LDA predicts that ZnCd₂S₂Se (No. 44) has a volume of 23.4 Å³/atom. MACE-MPA-0+D3(BJ) (machine-learned potential) gives CaMn₂O₈ (No. 164) a volume of 15.6 Å³/atom. PET-OMat-S (machine-learned potential) predicts that AuPd₂Sn (No. 119) has a volume of 17.3 Å³/atom. r2SCAN gives BaSr2Mg (P4mm) a volume of 49.4 Å³/atom. PBEsol gives KGeO₆I (No. 149) (uniaxially strained by +1.2% along [11̄00]) a volume of 14.9 Å³/atom. r2SCAN+rVV10 predicts that TiF2Cl2 (P2/c) (at 4.5 GPa) has a volume of 16.4 Å³/atom. PET-OMAD-S (machine-learned potential) gives TiAu₄ (No. 87) a volume of 16.5 Å³/atom. r2SCAN+rVV10 predicts that C15 NbCr₂ ((001) biaxial strain, ε = +1%) has a volume of 13.8 Å³/atom. Measurements on unstrained NbCr2 (Fd-3m) find a volume of 14.13 Å³/atom (diffraction). optPBE-vdW gives Zr₃GeO₈ (No. 47) a volume of 12.4 Å³/atom. Experimentally, Zr3GeO8 (I-42m) has a volume of 10.91 Å³/atom (diffraction). r2SCAN gives BaSrAlTaO₆ (No. 216) a volume of 12.3 Å³/atom. PBEsol predicts that NbHfAl (No. 74) has a volume of 18.5 Å³/atom. PET-OMat-S (machine-learned potential) gives GaAlBAs₃ (No. 156) (pressurized to 7.5 GPa) a volume of 18.8 Å³/atom. vdW-DF-cx predicts that V₆RhNi (No. 200) has a volume of 12.9 Å³/atom. SCAN gives Y₂AgGe (No. 38) a volume of 23.8 Å³/atom. PBEsol predicts that ZrZnSn₂ (No. 123) has a volume of 20.6 Å³/atom. HSE06 gives In₂S₂Se (No. 109) a volume of 31.6 Å³/atom. TM gives PtNi3Se6 (R3) a volume of 17.7 Å³/atom. PET-OMAD-S (machine-learned potential) predicts that TiNbVW (F-43m) (-1.5% biaxial strain in the (001) plane) has a volume of 15.3 Å³/atom. MACE-MPA-0 (machine-learned potential) gives Rh2Cd3In (Fmmm) a volume of 21.8 Å³/atom. PET-OMat-S+D3(BJ) (machine-learned potential) gives GaPSiS (No. 156) a volume of 20.4 Å³/atom. r2SCAN predicts that LaCuO3 (R-3c) (+1.2% uniaxial strain along [11-20]) has a volume of 11.5 Å³/atom. In the lab, unstrained LaCuO3 (R-3c) shows a volume of 11.54 Å³/atom (diffraction). PET-OMAD-S (machine-learned potential) predicts that SnSiGe₂ (No. 6) has a volume of 24.8 Å³/atom. HSE06 predicts that hexagonal hafnium diboride (uniaxially strained by +3% along [112̄0]) has a volume of 10.1 Å³/atom. When unstrained HfB2 (P6/mmm) is measured, the volume is 9.90 Å³/atom (diffraction). SOGGA11 predicts that Mo₄ZnSiC₂ (No. 187) has a volume of 13.3 Å³/atom.